Benchmark for lacroixite (NaAl(PO4)F)

### Volume
| source | value | notes |
|---|---|---|
| lab | 10.22 Å³/atom | diffraction |
| r²SCAN+rVV10 | 10.13 Å³/atom | calculated |
| DFT (r2SCAN) | 10.24 Å³/atom | calculated |

### Density
| source | value | notes |
|---|---|---|
| lab | 3.29 g/cm³ | lacroixite, monoclinic |
| r²SCAN+rVV10 | 3.36 g/cm³ | calculated |
| DFT (r2SCAN) | 3.32 g/cm³ | calculated |